Computed values

rSCAN run on GaP (R-3m, no. 166) finished: G_VRH = 55.90 GPa, isotropic Young's modulus in the Voigt–Reuss–Hill (VRH) scheme = 137.1 GPa, E − EZB = 149.3 meV atom⁻¹, polycrystalline Poisson's ratio ν (Hill average) = 0.227, empirical Vickers hardness estimate = 8.441 GPa; vs measured: GaP (F-43m): shear modulus = 55.3 GPa (isotropic average of measured elastic constants), Young's modulus = 140 GPa; GaP (zinc-blende, F-43m): Knoop hardness = 950 kgf/mm²; GaP (zincblende, F-43m): Poisson's ratio = 0.307
PET-OMAD-S (machine-learned potential) run on rock-salt LaN (Fm-3m) finished: G_VRH = 51.77 GPa, isotropic Young's modulus in the Voigt–Reuss–Hill (VRH) scheme = 141.2 GPa, C11 = 243.2 GPa, C12 = 137.7 GPa, C44 = 51.12 GPa, polycrystalline Poisson's ratio ν (Hill average) = 0.364
MACE-MPA-0 (machine-learned potential) run on Ta2Li16P8O (R-3, no. 148) finished: G_VRH = 30.55 GPa, isotropic Young's modulus in the Voigt–Reuss–Hill (VRH) scheme = 75.55 GPa, C11 = 87.65 GPa, C12 = 24.93 GPa, C13 = 29.17 GPa, C33 = 88.52 GPa
MACE-MPA-0 (machine-learned potential) run on AlGa2BSb4 (Pm, no. 6) finished: G_VRH = 26.18 GPa, isotropic Young's modulus in the Voigt–Reuss–Hill (VRH) scheme = 68.22 GPa
MACE-MPA-0 (machine-learned potential) run on NiAlCo2 (P-6m2, no. 187) finished: G_VRH = 79.82 GPa, isotropic Young's modulus in the Voigt–Reuss–Hill (VRH) scheme = 207.8 GPa, C11 = 270.4 GPa, C12 = 127.0 GPa, C13 = 106.2 GPa, C33 = 357.8 GPa
PET-OMAD-S+D3(BJ) (machine-learned potential) run on InSbSe2Te (R3m) finished: G_VRH = 21.32 GPa, isotropic Young's modulus in the Voigt–Reuss–Hill (VRH) scheme = 56.44 GPa, C11 = 85.64 GPa, C12 = 40.90 GPa, C13 = 38.61 GPa, C33 = 74.17 GPa
EAM (force field) run on Ni9Pt2Pd (Cmmm, no. 65) finished: G_VRH = 69.20 GPa, isotropic Young's modulus in the Voigt–Reuss–Hill (VRH) scheme = 186.1 GPa
LDA run on TlI (Cmcm) finished: G_VRH = 10.24 GPa, isotropic Young's modulus in the Voigt–Reuss–Hill (VRH) scheme = 26.94 GPa, polycrystalline Poisson's ratio ν (Hill average) = 0.315
PET-OMat-S (machine-learned potential) run on ZnS (P4_2/mnm, no. 136) finished: G_VRH = 28.11 GPa, isotropic Young's modulus in the Voigt–Reuss–Hill (VRH) scheme = 73.58 GPa, C11 = 101.7 GPa, C12 = 36.88 GPa, C13 = 43.83 GPa, C33 = 131.0 GPa; vs measured: ZnS (cubic, F-43m): shear modulus = 33 GPa (293 K, polycrystal average from single-crystal data); ZnS (phase not stated): Young's modulus = 75 GPa (single crystal)
PET-MAD-S 1.6 (machine-learned potential) run on Al3SbAs2 (I-4m2, no. 119) finished: G_VRH = 35.21 GPa, isotropic Young's modulus in the Voigt–Reuss–Hill (VRH) scheme = 88.63 GPa, C11 = 113.1 GPa, C12 = 24.39 GPa, C13 = 45.53 GPa, C33 = 93.23 GPa
LDA run on ordered ZnSe0.75Te0.25 (Pmm2, no. 25) finished: G_VRH = 29.80 GPa, isotropic Young's modulus in the Voigt–Reuss–Hill (VRH) scheme = 77.79 GPa, polycrystalline Poisson's ratio ν (Hill average) = 0.305, polycrystalline longitudinal sound velocity = 4.350 km/s, transverse wave speed cT in a polycrystalline solid = 2.303 km/s
PET-OMAD-S (machine-learned potential) run on Al2NAs (P3m1, no. 156), using the Al2NP cell parameters finished: G_VRH = 27.90 GPa, isotropic Young's modulus in the Voigt–Reuss–Hill (VRH) scheme = 78.10 GPa, C11 = 157.3 GPa, C12 = 108.0 GPa, C13 = 102.2 GPa, C33 = 251.4 GPa
LDA run on diamond cubic Si (Fd-3m, no. 227) finished: G_VRH = 65.85 GPa, isotropic Young's modulus in the Voigt–Reuss–Hill (VRH) scheme = 161.0 GPa, C11 = 164.0 GPa, C12 = 63.12 GPa, C44 = 78.72 GPa; vs measured: shear modulus = 65 GPa (single crystal, approximate), Young's modulus = 160 GPa (300 K, nominal value), C11 = 166 GPa (diamond, ultrasonic wave propagation), C12 = 63.93 GPa (298 K), C44 = 79.56 GPa (cubic, single crystal)
SevenNet-l3i5 (machine-learned potential) run on CoMnTe2 (Pmma, no. 51) finished: G_VRH = 40.69 GPa, isotropic Young's modulus in the Voigt–Reuss–Hill (VRH) scheme = 110.5 GPa
PET-OMat-S (machine-learned potential) run on Zr2V2GeSi (P4mm) finished: G_VRH = 52.52 GPa, isotropic Young's modulus in the Voigt–Reuss–Hill (VRH) scheme = 140.8 GPa, C11 = 178.8 GPa, C12 = 168.6 GPa, C13 = 87.02 GPa, C33 = 282.4 GPa
GFN1-xTB (tight binding) run on wurtzite InN (P63mc) finished: G_VRH = 28.56 GPa, isotropic Young's modulus in the Voigt–Reuss–Hill (VRH) scheme = 76.23 GPa, C11 = 118.7 GPa, C12 = 56.94 GPa, C13 = 52.31 GPa, C33 = 130.8 GPa; vs measured: C12 = 104 GPa (wurtzite, 300 K); InN (P63mc): C11 = 225 GPa (film, grazing-incidence inelastic x-ray scattering), C13 = 108 GPa (film, grazing-incidence inelastic x-ray scattering), C33 = 265 GPa (film, grazing-incidence inelastic x-ray scattering)
EAM (force field) run on AlCu2Ni (F-43m, no. 216) finished: G_VRH = 28.17 GPa, isotropic Young's modulus in the Voigt–Reuss–Hill (VRH) scheme = 77.86 GPa, C11 = 115.9 GPa, C12 = 106.7 GPa, C44 = 73.27 GPa, polycrystalline Poisson's ratio ν (Hill average) = 0.382
PET-OMat-S (machine-learned potential) run on AlCuSiSe4 (I-4, no. 82) finished: G_VRH = 27.36 GPa, isotropic Young's modulus in the Voigt–Reuss–Hill (VRH) scheme = 67.17 GPa, C11 = 63.35 GPa, C12 = 28.09 GPa, C13 = 30.03 GPa, C33 = 66.93 GPa
r²SCAN run on trigonal Se (P3221) (remark: doubtful: it relaxed to a cell whose proportions differ from the given one's by over 8%) finished: G_VRH = 7.77 GPa, isotropic Young's modulus in the Voigt–Reuss–Hill (VRH) scheme = 19.73 GPa, C11 = 13.54 GPa, C12 = 5.43 GPa, C13 = 13.84 GPa; vs measured: shear modulus = 6.46 GPa (gray), Young's modulus = 23.4 GPa (trigonal, isotropic value calculated from elastic data), C11 = 18.6 GPa (trigonal, single crystal, 298 K), C12 = 7.3 GPa (trigonal, single crystal, 298 K), C13 = 20.2 GPa (single crystal)
PET-OMAD-S+D3(BJ) (machine-learned potential) run on PtHfSe4 (P2/m, no. 10) finished: G_VRH = 25.46 GPa, isotropic Young's modulus in the Voigt–Reuss–Hill (VRH) scheme = 65.22 GPa
r²SCAN run on ordered Si0.5Sn0.5 (P6_3mc, no. 186) finished: G_VRH = 42.45 GPa, isotropic Young's modulus in the Voigt–Reuss–Hill (VRH) scheme = 104.2 GPa, C11 = 127.1 GPa, C12 = 37.81 GPa, C13 = 24.22 GPa
r2SCAN+D3(BJ) run on Lu2O3 (R-3, no. 148) finished: G_VRH = 76.82 GPa, isotropic Young's modulus in the Voigt–Reuss–Hill (VRH) scheme = 194.0 GPa, C11 = 296.3 GPa, C12 = 115.2 GPa, C13 = 70.22 GPa; vs measured: Lu2O3 (Ia-3): Young's modulus = 204 GPa; Lu2O3 (Mn2O3 type, Ia-3): shear modulus = 69.31 GPa (polycrystal, 293 K, 96% dense, resonance)
SevenNet-l3i5 (machine-learned potential) run on ordered Sn0.25Si0.75O2 (Immm, no. 71) finished: G_VRH = 136.1 GPa, isotropic Young's modulus in the Voigt–Reuss–Hill (VRH) scheme = 340.7 GPa
MACE-MPA-0 (machine-learned potential) run on WMoN2 (C2/m) finished: G_VRH = 221.9 GPa, isotropic Young's modulus in the Voigt–Reuss–Hill (VRH) scheme = 571.0 GPa